Task: estimate the r²SCAN result for lautite (AsCuS) in Pnma.
Answer: volume 19.2 Å³ per atom
Measurements on it find a volume of 19.37 Å³/atom (diffraction).

Q: What does r2SCAN+rVV10 give for Cu2HgSnTe4 in I-4?
A: The volume is 29.7 Å³ per atom.